Calculated properties

* niobium pentoxide in Pbam: r2SCAN volume 17.2 Å³/atom [measured: Nb2O5 (C2/c): volume = 11.91 Å³/atom (diffraction)]
* Ru2N in R-3m, +3.6% shear strain between [0001] and [1-100]: MACE-MPA-0 (machine-learned potential) energy relative to the unstrained cell 2.129 meV/atom, shear stress 1.749 GPa